Calculated properties

At the DFT (r2SCAN) level, PdCaGe₂ (Cmcm) shows a mean atomic volume of 20.2 Å³ per atom.
Experiment gives Lu2Ge2O7 (P41212) a volume of 12.57 Å³/atom (diffraction). According to DFT (r2SCAN), cubic lutetium pyrogermanate has a mean atomic volume of 10.7 Å³ per atom.
According to HSE06+D3, ZrGeO₃ (R-3) has a mean atomic volume of 15.1 Å³ per atom.
Experiment gives K2TeO4 (Pnma) a volume of 18.52 Å³/atom (diffraction). At the r²SCAN+rVV10 level, dipotassium tellurate (K₂TeO₄) (P2₁/c) shows a mean atomic volume of 16.4 Å³ per atom.